## BN (Fmm2, #42)
rev-vdW-DF2 results
computed direct band gap: 4.497 eV
experiment: BN (hexagonal layered, P63/mmc): smallest direct gap = 6.36 eV (film, 300 K, photocurrent excitation spectroscopy)

## K2HgSiTe4 (I-42m), -0.75% uniaxial strain along [001]
HSE06 results
computed direct band gap: 1.689 eV
harmonic mean of the directional hole effective masses: 0.734 mₑ
strain energy: 0.326 meV atom⁻¹
uniaxial tensile stress (negative in compression): -0.384 GPa